First-principles data

trigonal AgPd2S3 [P-3m1, trigonal]; r²SCAN; volume: 18.4 Å³/atom
CdC2Br2 [P-3m1]; r²SCAN+D4; volume: 22.4 Å³/atom
triclinic CuSeS3 [P-1, triclinic]; r²SCAN+rVV10; volume: 21.2 Å³/atom
TmSb [Fm-3m]; r²SCAN; volume: 28.5 Å³/atom; vs measured: volume = 29.65 Å³/atom (diffraction)
rhombohedral FeNi4SiTe2 [R3m, rhombohedral]; r²SCAN; volume: 17.0 Å³/atom
Li2RuWO6 [P1]; r²SCAN+U; volume: 10.5 Å³/atom
tetragonal Ta4C3 [P4_122, tetragonal]; r²SCAN; volume: 12.4 Å³/atom
trigonal TlNiInI6 [P312, trigonal]; r²SCAN+U+rVV10; volume: 38.6 Å³/atom
monoclinic InGaS3 [Cc, monoclinic]; r²SCAN+rVV10; volume: 23.9 Å³/atom
orthorhombic LaRuF7 [Pna2_1, orthorhombic]; r²SCAN+rVV10; volume: 13.5 Å³/atom
cubic CaZn11 [Pm-3m, cubic]; r²SCAN; volume: 15.8 Å³/atom
orthorhombic BaAuGaSe3 [Fdd2, orthorhombic]; r²SCAN; volume: 28.7 Å³/atom
triclinic AgAu(OH)2 [P-1, triclinic]; r²SCAN+rVV10; volume: 11.5 Å³/atom
Li2FeF4 [C2/m]; r²SCAN+U; volume: 10.7 Å³/atom
monoclinic Cu3ScO3 [P2/c, monoclinic], spin-unpolarized; r²SCAN; volume: 12.2 Å³/atom
orthorhombic SrAu4S3 [Pnma, orthorhombic]; r²SCAN; volume: 23.2 Å³/atom